First-principles data

crystal, symmetry, case, functional, result, lab value
Ta2NbW2Mo4, C2/m, -, r²SCAN, a-axis lattice constant 13.66 Å; unit-cell edge length b 3.196 Å; unit-cell edge length c 7.145 Å; density 13.54 g/cm^3; average nearest-neighbor distance ⟨dNN⟩ 2.734 Å; lattice angle β of the conventional cell 108.5 degrees, -
BaAgPS4, "I-4, #82", -, HSE, a-axis lattice constant 7.035 Å; unit-cell edge length c 8.477 Å; density 3.201 g/cm^3; average nearest-neighbor distance ⟨dNN⟩ 2.265 Å, -
Mo2IrPt5, "Amm2, #38", (001) plane strained biaxially by -2%, r²SCAN, a-axis lattice constant 4.494 Å; unit-cell edge length b 5.390 Å; unit-cell edge length c 9.799 Å; density 19.02 g/cm^3; average nearest-neighbor distance ⟨dNN⟩ 2.676 Å; shortest Mo–neighbor distance in the first coordination shell 2.695 Å, -
Mn2NiAl2B2, "Cmmm, #65", -, GGA-PBEsol, a-axis lattice constant 2.834 Å; unit-cell edge length b 17.07 Å; unit-cell edge length c 2.805 Å; density 5.976 g/cm^3; average nearest-neighbor distance ⟨dNN⟩ 2.107 Å, -
hexagonal zirconium monoxide, -, (0001) plane strained biaxially by +1.5%, r²SCAN, a-axis lattice constant 5.366 Å; unit-cell edge length c 3.160 Å; density 6.780 g/cm^3; average nearest-neighbor distance ⟨dNN⟩ 2.200 Å; shortest O–neighbor distance in the first coordination shell 2.164 Å; longest O–X distance (X = first-shell neighbor) 2.272 Å, -
NdRh6Ge4, "P-6m2, #187", at a pressure of 16 GPa, r²SCAN, a-axis lattice constant 7.001 Å; unit-cell edge length c 3.772 Å; density 10.91 g/cm^3; average nearest-neighbor distance ⟨dNN⟩ 2.477 Å; shortest Ge–neighbor distance in the first coordination shell 2.418 Å; longest Ge–X distance (X = first-shell neighbor) 2.490 Å, "NdRh6Ge4 (P-6m2) at ambient pressure: a = 7.144 Å (single crystal, single-crystal X-ray diffraction)"
C6H3I2NSe3, P-1, +3% uniaxial strain along [010], r²SCAN+D3(BJ), a-axis lattice constant 7.199 Å; unit-cell edge length b 8.354 Å; unit-cell edge length c 9.995 Å; density 3.480 g/cm^3; average nearest-neighbor distance ⟨dNN⟩ 1.484 Å; shortest I–neighbor distance in the first coordination shell 2.106 Å, -
Pb4S3Se, "Amm2, #38", -, r²SCAN+rVV10, a-axis lattice constant 8.619 Å; unit-cell edge length b 4.171 Å; unit-cell edge length c 11.82 Å; density 7.846 g/cm^3; average nearest-neighbor distance ⟨dNN⟩ 2.718 Å, -
Ag2NiGeSe4, "I-4, #82", without spin polarization, GGA-PBEsol, a-axis lattice constant 5.757 Å; unit-cell edge length c 11.08 Å; density 5.997 g/cm^3; average nearest-neighbor distance ⟨dNN⟩ 2.374 Å, -
Mg2HgZn2Se5, "I-4m2, #119", -, r²SCAN, a-axis lattice constant 4.144 Å; unit-cell edge length c 29.57 Å; density 5.066 g/cm^3; average nearest-neighbor distance ⟨dNN⟩ 2.519 Å, -
Mo2Ag2CuAl3, P4mm, -, r²SCAN, a-axis lattice constant 3.812 Å; unit-cell edge length c 8.345 Å; density 7.563 g/cm^3; average nearest-neighbor distance ⟨dNN⟩ 2.688 Å, -
PbZrO3, P21/m, -, HSE, a-axis lattice constant 5.624 Å; unit-cell edge length b 3.478 Å; unit-cell edge length c 7.178 Å; density 8.250 g/cm^3; average nearest-neighbor distance ⟨dNN⟩ 2.117 Å; lattice angle β of the conventional cell 96.69 degrees, PbZrO3 (Pbam): density = 8.3 g/cm³
BaGe7P12, R-3, +2% biaxial strain in the (0001) plane, r²SCAN, a-axis lattice constant 12.97 Å; unit-cell edge length c 9.248 Å; density 3.760 g/cm^3; average nearest-neighbor distance ⟨dNN⟩ 2.318 Å; shortest Ge–neighbor distance in the first coordination shell 2.320 Å; longest Ge–X distance (X = first-shell neighbor) 2.583 Å, unstrained BaGe7P12 (R-3): a = 12.631 Å (powder X-ray diffraction)
Na2FeBr4, Cmmm, spins parallel, GGA-PBEsol, a-axis lattice constant 8.590 Å; unit-cell edge length b 11.62 Å; unit-cell edge length c 3.870 Å; density 3.623 g/cm^3; average nearest-neighbor distance ⟨dNN⟩ 2.699 Å, -
A15 Ti3Ir, -, -, r²SCAN, a-axis lattice constant 4.996 Å; density 8.944 g/cm^3; average nearest-neighbor distance ⟨dNN⟩ 2.572 Å; shortest Ti–neighbor distance in the first coordination shell 2.498 Å; longest Ti–X distance (X = first-shell neighbor) 3.059 Å, a = 5.009 Å (diffraction)
MoCo2Pt, "I4/mmm, #139", at a pressure of 5 GPa, GGA-PBEsol, a-axis lattice constant 4.211 Å; unit-cell edge length c 5.579 Å; density 13.73 g/cm^3; average nearest-neighbor distance ⟨dNN⟩ 2.526 Å; shortest Mo–neighbor distance in the first coordination shell 2.526 Å; longest Mo–X distance (X = first-shell neighbor) 2.978 Å, -